When SrH2CaO2BrCl (Cm) is calculated with GGA-PBEsol, the average electron effective mass is 0.38 m_0. We ran r2SCAN+D3(BJ) on Sr4SbBiO (No. 107) and found that its mean electronic dielectric constant ε_∞ is 7.594 and its mean long-wavelength refractive index is 2.756. We ran EAM (force field) on Fe2PtPd (No. 65) (remark: without LO-TO splitting) and found that its highest phonon wavenumber at q = 0 (without LO–TO splitting) is 259 cm⁻¹. We ran MS2 on YAg2 (No. 139) (remark: doubtful: it includes the strain energy of another functional's geometry) and found that its enthalpy of formation is -0.34 eV atom⁻¹. When it is measured, the formation enthalpy is -79.8 kJ/mol (high-temperature direct synthesis calorimetry). We ran mBEEF on monoclinic gallium oxide ((010) in-plane biaxial strain of +3%, no out-of-plane cell relaxation) and found that its calculated lowest direct bandgap is 2.517 eV. Measurements on unstrained Ga2O3 (β, C2/m) find a smallest direct gap of 4.9 eV (ARPES). We ran r2SCAN meta-GGA on Hf2GeN (No. 194) (-1.2% equibiaxial strain in (0001)) and found that its (0001) out-of-plane strain is 1.323 %. When KBeP (No. 187) is calculated with HSEsol (remark: doubtful), the hole eff. mass (directional harmonic avg.) is 0.432 m_0. When MgCdZnO3 (No. 160) is calculated with HSE06 hybrid DFT, the density ρ is 5.211 g/cm^3, the mean nearest-neighbour distance is 2.000 Å, the unit-cell parameter a is 3.352 Å, the unit cell dimension c is 24.57 Å and the average of the 4 shortest interatomic distances from the O site is 2.055 Å.